When the (001) surface of RhSn in P213 (10.2 Å film) is calculated with GGA-PBEsol, the D(E) averaged from about 0.2 eV below to about 0.2 eV above EF is 0.524 states/eV per atom.
We ran r²SCAN on the (110) surface of Cs3CoF6 in Fm-3m (6.8 Å film) (remark: not the ground state) and found that its E_vac − E_CBM is 3.9 eV.
We ran GGA-PBE on a neutral S vacancy defect (5-fold site) in MgLa4OS6 in P6_3mc (24-site supercell) and found that its average displacement of first-nearest-neighbor atoms away from the defect site is -0.043 Å and its maximum atomic displacement in the host lattice is 0.415 Å.
We ran SevenNet-l3i5 (machine-learned potential) on TiHf2CN2 in Imm2 and found that its wavenumber of the lowest-lying optical phonon at the Brillouin zone centre (negative if imaginary) is 114.2 cm^-1.
We ran GGA-PBEsol on SnSrS3 in Pnma and found that its length of lattice vector a is 8.115 Å, its lattice parameter b is 3.868 Å and its length of lattice vector c is 14.11 Å.
When a neutral C vacancy (site 2 of 3) in SnSi4C3Ge2 in P3m1 (30-atom cell) is calculated with GGA-PBE, the D(E) averaged from about 0.4 eV below to about 0.4 eV above EF is 0.208 states/eV per atom.
We ran PET-OMat-S (machine-learned potential) on MoCo6Si6 in P6/mmm (remark: without LO-TO splitting) and found that its highest-frequency Γ mode without LO–TO splitting is 494 cm^-1.
When an In-for-Cd substitution (4-fold site) in Sc2CdO4 in R3m (on 1 of 4 sublattice sites) is calculated with RPBE (remark: doubtful: it includes the strain energy of another functional's geometry), the energy of substitution is 0.7 eV.
We ran HSE06@PBE on a two-dimensional structure of ordered In0.5Al0.5Se and found that its ionization energy is 6.2 eV.
When the (100) surface of GaNbO4 in C2/m (11.9 Å film) is calculated with RPBE, the ionization energy is 7.5 eV.
When the (100) E-phase NiTiSi surface (film thickness 12.3 Å) is calculated with GGA-PBE, the surface formation energy is 2.7 J/m².
We ran EAM (force field) on the (001) Ni surface in Fm-3m (film thickness 8.8 Å) and found that its surface formation energy is 1.9 J/m². In experiments on Ni (Fm-3m), the mean surface energy is 1.82 J/m².
We ran SevenNet-l3i5 (machine-learned potential) on the (001) surface of K3Cl2Br in Immm (20.7 Å film) and found that its surface formation energy is 0.3 J/m².
We ran r²SCAN on SnMg4GeSi2N8 in P1 and found that its calculated density is 4.072 g/cm^3, its average nearest-neighbor distance is 1.864 Å, its length of lattice vector a is 5.118 Å, its lattice parameter b is 5.499 Å, its length of lattice vector c is 6.619 Å and its average distance from Ge to its 4 nearest neighbors is 1.868 Å.
When a neutral Ta-on-Hf antisite in HfTaSi in Pnma (24-atom cell, from the pure elements) is calculated with GGA-PBE (remark: doubtful: it includes the strain energy of another functional's geometry), the formation energy is 0.3 eV.
When ZnSiO3 in C2/m is calculated with MACE-MPA-0 (machine-learned potential), the V/N is 10 A^3/atom. Experiment gives ZnSiO3 (C2/c) a volume of 11.05 Å³/atom (diffraction).